How well do first-principles methods describe C20H14N2 (P-1)?

Volume. Calculations give 9.281 Å³/atom with PET-OMat-S+D3(BJ) (machine-learned potential), 8.968 Å³/atom with r2SCAN+D3(BJ)-ATM and 9.099 Å³/atom with HSE06+D3. Measurements give 9.28 Å³/atom (296 K, diffraction).